YBO3 [R-3c]; r²SCAN; bulk modulus: 147 GPa; vs experimental value: YBO3 (monoclinic pseudo-vaterite, C2/c): bulk modulus = 164 GPa (high-pressure powder XRD)